Computed values

HISS run on Sr2MgZn (P4/mmm), +3.38% shear strain between [100] and [001] finished: lowest optical phonon at the zone centre (negative if imaginary) = 75.23 cm⁻¹
PET-OMat-S (machine-learned potential) run on CuPt-ordered In2PAs (R3m) finished: lowest optical phonon at the zone centre (negative if imaginary) = 47.69 cm⁻¹, mean lattice thermal conductivity at 300 K = 30.46 W/(m K), lattice thermal conductivity across the c axis at 300 K = 29.28 W/(m K), lattice thermal conductivity along the c axis at 300 K = 32.83 W/(m K), mean lattice thermal conductivity at 300 K with a single isotope of each element = 30.53 W/(m K)
PET-OMat-S (machine-learned potential) run on Mg2Mn2S3Se (R3m) (remark: not the ground state) finished: lowest optical phonon at the zone centre (negative if imaginary) = 41.83 cm⁻¹
r²SCAN run on Al2O3 (alumina) (P63/mmc) finished: lowest optical phonon at the zone centre (negative if imaginary) = 159.1 cm⁻¹
r²SCAN run on TiNbPtAl3 (Amm2) finished: lowest optical phonon at the zone centre (negative if imaginary) = 119.4 cm⁻¹
PBEsol run on wolframite-type magnesium molybdate finished: lowest optical phonon at the zone centre (negative if imaginary) = 109.7 cm⁻¹, mean electronic relative permittivity = 4.867, long-wavelength refractive index (mean over directions) = 2.206; vs measured: MgMoO4 (C2/m): refractive index 1.84 (powder, at 589 nm, greatest principal value, grain immersion in white light)
PBEsol run on CaGa2SiN4 (I-42m) finished: lowest optical phonon at the zone centre (negative if imaginary) = 191.4 cm⁻¹, mean electronic relative permittivity = 5.815, mean lattice thermal conductivity at 300 K = 21.21 W/(m K), lattice thermal conductivity across the c axis at 300 K = 22.57 W/(m K), lattice thermal conductivity along the c axis at 300 K = 18.49 W/(m K), mean lattice thermal conductivity at 300 K with a single isotope of each element = 21.57 W/(m K)
HSE06 run on L10 VRh finished: lowest optical phonon at the zone centre (negative if imaginary) = 184.5 cm⁻¹